DFT results

* ordered InTe0.5Se2.5 (space group P2_12_12, #18): r2SCAN+rVV10 calculated direct band gap 0.70 eV
* Fe3Ga2Hf3Si (space group P-62m, #189): r²SCAN modulus of rigidity 83 GPa, elastic modulus 207 GPa
* K2TaNb3O11 (space group P1): r²SCAN compression modulus 153 GPa
* MoO5Zr (space group P-1, #2): r2SCAN+rVV10 E_form -2.8 eV atom⁻¹
* La2WO5 (space group P4/nmm): r²SCAN ρ 7.60 g/cc, energy relative to competing phases 286 meV per atom, cohesion energy 6.70 eV atom⁻¹
* Ga2MnRu (space group Fm-3m, #225): r²SCAN ρ 8.90 g/cc, cohesion energy 4.08 eV atom⁻¹, DOS at EF 0.463 per eV per atom
* Sr2AlSbO5 (space group Pca21): r²SCAN ρ 4.72 g/cc, energy relative to competing phases 37 meV per atom, cohesion energy 5.41 eV atom⁻¹
* FeGe (space group Cmcm): r²SCAN maximum local moment m_max 2.51 μ_B, magnetisation μ0M 0.00 T, spin polarization ratio at the Fermi energy (absolute value) 0.00 %, E(lowest non-FM order) − E(FM) -60 meV per magnetic atom; vs observed: FeGe (cubic B20, P213): saturation moment per atom = 0.5 μB; FeGe (hexagonal, P6/mmm): ordered moment = 1.67 μB (for Fe, 4.2 K)